Simulation summary

[r²SCAN] hexagonal tantalum nitride TaN [P-6m2]: B0 = 357 GPa; vs experiment: TaN (P-62m): bulk modulus 288 GPa (powder, synchrotron X-ray diffraction in a diamond anvil cell)
[r²SCAN] NbN [P-6m2]: B0 = 332 GPa; vs experiment: NbN (hexagonal epsilon-NbN, P63/mmc): bulk modulus 373.3 GPa (ceramic, 300 K, ultrasonic interferometry)
[r²SCAN] hexagonal hafnium boride HfB2 [P6/mmm]: B0 = 258 GPa; vs experiment: bulk modulus 210 GPa (298 K, derived from measured Young's and shear moduli; common value for TiB2, ZrB2 and HfB2)
[r²SCAN] tetragonal Ta [P42/mnm]: B0 = 203 GPa; vs experiment: Ta (Im-3m): bulk modulus 200 GPa (298 K, isothermal)
[r²SCAN] hexagonal niobium boride NbB2 [P6/mmm]: B0 = 297 GPa